In experiments on unstrained BaTiO3 (P4mm), the volume is 12.86 Å³/atom (diffraction). With SevenNet-l3i5 (machine-learned potential), we obtain for tetragonal BaTiO3 in P4mm (+1% uniaxial strain along [100]) a volume of 13.5 Å^3/atom.
Calculations on Al2 Nb1 S8 Ta1 in #5 (+3% (001) biaxial strain) with GGA-PBEsol yield a volume of 25.6 Å^3/atom.